Computed values

compound	symmetry	case	theory	computed band-gap energy [eV]	experiment
trigonal RbSnInBr6	P312	-	evGW0@r²SCAN	4.03	-
Si3GeN4O2	P1	-	BLYP	4.42	-
monoclinic In2Ga2PSb3	Cm	under an applied pressure of 1.5 GPa	r²SCAN+D3(BJ)	0.54	-
rhombohedral GaAlO3	R3m	under an applied pressure of 1.5 GPa	M06-2X	8.10	GaAlO3 (alloy, R-3c): band gap = 6.45 eV (film, XPS energy-loss onset)
tetragonal K2MgTiTe4	I-42m	-	SCAN	1.45	-
Nb2Pd3	Immm	+1.5% uniaxial strain along [010]	OFR2	0.00	-
monoclinic Si2Se3O	C2	-	PBEsol	2.36	-
tetragonal tungsten digermanide (WGe2)	I4/mmm	(001) plane strained biaxially by +1%	r²SCAN+rVV10	0.00	-
monoclinic PbGeSi4	Cm	-	TASK	0.39	-
ottemannite (Sn2S3)	Pnma	+0.5% uniaxial strain along [010]	HSE06	1.57	unstrained Sn2S3 (Pnma): band gap = 1.1 eV (single crystal, XPS and inverse photoemission)
cubic VMnAl2	F-43m	-1% strain applied along the [110] axis	HISS	0.17	-
trigonal Ti2Re	P-3m1	-	LDA	0.00	-
orthorhombic Sr2AgAl	Amm2	-	r²SCAN	0.00	-
K2TeCl4	I4/mmm	-	LAK	2.25	-
cubic Fr2LuAgBr6	Fm-3m	-0.75% strain applied along the [110] axis	rVV10	2.67	-
monoclinic GaIn2B2N5	Cm	-	HSE06	2.22	-
hexagonal calcium monotelluride (CaTe)	P63/mmc	+1.5% strain along [1-100], no Poisson relaxation	DD-r²SCANH	2.87	unstrained CaTe (Fm-3m): optical gap = 4.1 eV
tetragonal bismuth oxyselenide (Bi2O2Se)	I4/mmm	+0.5% strain applied along the [001] axis	AM05	0.48	-
tetragonal AgCuMgSnTe4	I-4	-1% strain applied along the [001] axis	r²SCAN+D3(BJ)-ATM	0.40	-
rhombohedral silicon monophosphide (SiP)	R3m	+3% strain along [1-100], no Poisson relaxation	M06-SX	0.61	unstrained SiP (Cmc21): band gap = 1.71 eV
γ′-TiCo3	-	-	SOGGA	0.00	-
trigonal Pb6SSe4Te	P3m1	-	TPSSh	0.72	-
trigonal TaNb5S6	P-31m	-	HSE06	0.00	-
GaBN2	Pmc21	-	HSE12	5.39	-